With DFT-r2SCAN, we obtain for InGaAl2As2Sb2 in Pm a volume per atom of 27 A^3/atom.
With GLLB-SC, we obtain for PbFCl-type ZrOS a hole effective mass m_h* harmonically averaged over directions of 0.541 m0.
With PET-MAD-S 1.6 (machine-learned potential), we obtain for cubic Na2MoO4 (-1.5% biaxial strain in the (111) plane) a volume per atom of 13 A^3/atom. Measurements on unstrained Na2MoO4 (Fd-3m) find a volume of 13.50 Å³/atom (298 K, diffraction).
Calculations on InAlSb2 in P-4m2 (+0.8% uniaxial strain along [001]) with DFT-PBEsol yield a volume per atom of 32 A^3/atom.
Calculations on SrAgSeH in P4/nmm with HSE06@PBE yield a calculated bandgap of 2.1 eV.
Calculations on GaAl4 in I4/mmm with MACE-MPA-0 (machine-learned potential) yield a Hill-averaged shear modulus G_H of 20.53 GPa, an isotropic Young's modulus in the Voigt–Reuss–Hill (VRH) scheme of 56.58 GPa, a c11 of 111.3 GPa, a c12 of 60.56 GPa, a c13 of 62.57 GPa and a c33 of 101.1 GPa.
Calculations on NaGa2 in I4/mmm with MACE-MPA-0 (machine-learned potential) (remark: doubtful: it relaxed to a cell whose proportions differ from the given one's by over 8%) yield a Hill-averaged shear modulus G_H of 9.59 GPa, an isotropic Young's modulus in the Voigt–Reuss–Hill (VRH) scheme of 25.67 GPa, a c11 of 31.10 GPa, a c12 of 20.16 GPa, a c13 of 24.27 GPa and a c33 of 47.40 GPa.
Calculations on Sc2O3 in R-3c (-2% uniaxial strain along [0001]) with DFT-HSE06 yield a calculated bandgap of 6.0 eV. Experimentally, unstrained Sc2O3 (bixbyite, Ia-3) has a band gap of 6.3 eV.
Calculations on α-PbO in P4/nmm (+1.5% biaxial strain in the (001) plane) with PBE0@PBE yield a calculated bandgap of 2.8 eV. In the lab, unstrained PbO (tetragonal, P4/nmm) shows a band gap of 1.9 eV (indirect).
With DFT-PBEsol, we obtain for a 2D sheet of BiSbSe3 (+2% biaxial strain in its plane) (remark: without LO-TO splitting) a highest Γ-point phonon frequency of 190 1/cm.
With DFT-PBE, we obtain for BAl3N2P2 in Pm a formation energy per atom of -0.7 eV per atom.
With DFT-PBEsol, we obtain for MoGeSi in P4/mmm a lattice constant a of 3.242 Å, a c-axis lattice parameter of 8.000 Å, a mass density of 7.767 g/cm³, an average nearest-neighbor distance of 2.616 Å, a shortest center-to-vertex distance in the Si coordination polyhedron of 2.555 Å and a largest Si–ligand distance in the first coordination shell of 2.722 Å.